Hf1 Se5 W1 (I4mm), at 2 GPa
functional: PBE
ΔV/V_0: -5.040 %

N2 Nb1 S1 Y1 (P-6m2), +1% uniaxial strain along [0001]
functional: PBEsol
lowest q = 0 optical phonon frequency ν_opt (minus sign if imaginary): 71.06 cm⁻¹

InBPAs (P3m1)
functional: PBEsol
lattice parameter a: 3.712 Å
c-axis lattice parameter: 6.393 Å
density ρ: 5.040 g cm⁻³
mean nearest-neighbour distance: 2.148 Å
minimum first-shell coordination distance d_min of In: 2.448 Å
first-shell In bond distance (max.): 2.606 Å

Cd2SeTe (R3m)
functional: r2SCAN+SOC
theoretical energy band gap: 0.40 eV

AuMnSi (F-43m)
functional: PBEsol
remark: doubtful: it includes the strain energy of another functional's geometry
E_f: 0.08 eV atom⁻¹

Te (tellurium) (C2/m)
functional: SCAN
average DOS within approximately ±0.4 eV of the Fermi level: 0.516 states/eV per atom

Ba2 O6 Ti1 Zr1 (Pmm2), started as Pm
functional: MACE-MPA-0+D3(BJ) (machine-learned potential)
volume per atom: 14.2 Å3/atom

KTlI2 (P4/mmm)
functional: PBE
direction-averaged optical dielectric constant: 4.555
mean long-wavelength refractive index: 2.134
lowest q = 0 optical phonon frequency ν_opt (minus sign if imaginary): 16.43 cm⁻¹

Al1 Ga1 Mg1 O4 (R3m), at 9 GPa
functional: PBEsol
lowest q = 0 optical phonon frequency ν_opt (minus sign if imaginary): 128.9 cm⁻¹
direction-averaged optical dielectric constant: 3.445
mean long-wavelength refractive index: 1.856
signed birefringence (n_ε − n_ω): -0.005

AlTaO4 (Pbcn), -1.6% biaxial strain in the (010) plane
functional: PBEsol
theoretical energy band gap: 3.35 eV

zinc-blende ZnS (F-43m)
functional: PET-MAD-S 1.6 (machine-learned potential)
volume per atom: 19.6 Å3/atom
experiment: volume = 19.84 Å³/atom (diffraction)

CuGaO2 (copper gallium oxide) (Cmc2_1), -0.8% uniaxial strain along [001]
functional: rev-vdW-DF2
strain energy per atom: 0.221 meV atom⁻¹
stress along the uniaxial loading direction (positive for tension): -0.649 GPa

InAlAs2 (F-43m)
functional: PBEsol
density ρ: 4.757 g cm⁻³
mean nearest-neighbour distance: 2.511 Å
lattice parameter a: 11.77 Å
average distance from the As site to its 4 nearest neighbors: 2.549 Å

C1 N1 Ti2 (P4/mmm)
functional: GFN1-xTB (tight binding)
volume per atom: 9.5 Å3/atom

Cd1 Nb2 S7 Zn1 (C2), -0.75% biaxial strain in the (001) plane
functional: optB88-vdW
theoretical energy band gap: 0.69 eV

pyrochlore yttrium zirconate, -2.4% biaxial strain in the (001) plane, other dimensions held
functional: r2SCAN
strain energy per atom: 21.01 meV atom⁻¹
mean in-plane stress σ_∥ (positive = tensile): -11.28 GPa

Sn2ZrTiO6 (Pmm2), +3% uniaxial strain along [001], other dimensions held
functional: PBE
remark: doubtful
hole effective mass (harmonic mean over directions): 0.600 m0

PdFeGaAl (P4mm)
functional: PBE
average band velocity magnitude at E_F: 5.428 10⁵ m/s

Co1 S14 Si2 Tm6 (P3)
functional: PBE
lattice parameter a: 9.544 Å
c-axis lattice parameter: 5.860 Å

BiBr3 (P6322), -4.5% biaxial strain in the (0001) plane, other dimensions held
functional: HSE06@PBE
theoretical lowest direct band-gap energy E_dir: 2.945 eV

Co6 Mo1 W1 (P-6m2), +1% biaxial strain in the (0001) plane, other dimensions held
functional: LDA
average DOS within approximately ±0.2 eV of the Fermi level: 0.959 states/eV per atom
spin polarisation in the vicinity of the Fermi level: -2.05 %
largest atomic spin magnetic moment: 0.197 μB

orthorhombic tin(II) selenide (Pnma)
functional: rev-vdW-DF2
average electron effective mass: 0.15 m0

Fe1 Te2 Zr6 (P-62m), -3% uniaxial strain along [1-100]
functional: PET-OMat-S (machine-learned potential)
strain energy per atom: 5.996 meV atom⁻¹
stress along the uniaxial loading direction (positive for tension): -3.115 GPa

Ge1 O4 Sn1 (Pmn2_1), -2% uniaxial strain along [100]
functional: PBE0@PBE
theoretical lowest direct band-gap energy E_dir: 3.666 eV

Cl1 I1 Ni1, two-dimensional structure
functional: r2SCAN
remark: doubtful
valence band maximum below the vacuum level: 5.18 eV

VPd2Pb (Fm-3m)
functional: PET-OMat-S (machine-learned potential)
remark: not the ground state
lowest q = 0 optical phonon frequency ν_opt (minus sign if imaginary): 77.70 cm⁻¹

Al2 Hf1 O6 Sr1 (P4/mmm)
functional: PBEsol
density ρ: 6.967 g cm⁻³
mean nearest-neighbour distance: 1.972 Å
lattice parameter a: 3.671 Å
c-axis lattice parameter: 7.358 Å
average distance from the Hf site to its 12 nearest neighbors: 2.484 Å

alpha-gallia, -2% biaxial strain in the (0001) plane
functional: GLLB-SC
theoretical lowest direct band-gap energy E_dir: 5.352 eV
experiment: unstrained Ga2O3 (α (corundum), R-3c): smallest direct gap = 5.3 eV

body-centered cubic barium metal
functional: LAK
average DOS within approximately ±0.4 eV of the Fermi level: 1.468 states/eV per atom
intraband plasma frequency ω_p (isotropic average): 2.800 eV
ρ × λ (directional average): 27.02 10⁻¹⁶ Ω m²

Nb1 Sn2 Te8 V1 (P2/m)
functional: PET-OMat-S (machine-learned potential)
remark: doubtful: it includes the strain energy of another functional's geometry
E_f: -0.17 eV atom⁻¹

HfTiS4 (P-4m2)
functional: MACE-MPA-0 (machine-learned potential)
elastic tensor component C11: 119.2 GPa
elastic tensor component C12: 118.4 GPa
elastic tensor component C13: 56.97 GPa
elastic tensor component C33: 112.3 GPa
elastic tensor component C44: -174.7 GPa

BeBrCl (Ima2), -2% uniaxial strain along [001]
functional: LDA
average electron effective mass: 0.33 m0